{"compound": "Sr2HgGe", "space_group": "Fm-3m", "method": "DFT-HSE06", "calculated bandgap energy [eV]": 0.21}
{"compound": "La3RhAg2In3", "space_group": "P-62m", "system": "(10-10) surface, 6.5 Å film", "method": "DFT-HSE06", "calculated bandgap energy [eV]": 0.00}
{"compound": "Cs₂NiPo₂", "space_group": "Immm", "system": "(010) slab, 4.2 Å thick film", "method": "r²SCAN+rVV10", "calculated bandgap energy [eV]": 0.00}
{"compound": "Hf₃Rh₂NiGa₃", "space_group": "P6̄2m", "method": "HSE12s", "calculated bandgap energy [eV]": 0.00}
{"compound": "YNbO₄", "space_group": "P2/c", "system": "(010) slab, 10.8 Å thick film", "method": "HSEsol", "calculated bandgap energy [eV]": 4.79, "experiment": "bulk YNbO4 (monoclinic fergusonite, C2/c): band gap = 4.55 eV (powder, UV-vis diffuse reflectance)"}
{"compound": "USb2O6", "space_group": "C2/m", "system": "sheet, 2 layers", "method": "rVV10", "calculated bandgap energy [eV]": 1.70}
{"compound": "MgScHf", "system": "(100) thin film, ca. 8 Å thick, outermost magnesium exchanged for silver", "method": "DFT (LDA)", "calculated bandgap energy [eV]": 0.00}
{"compound": "InAl₂B₂As₅", "space_group": "R3m", "system": "(112̄0) slab, 5.7 Å thick film", "method": "DFT-HSE06", "calculated bandgap energy [eV]": 0.72}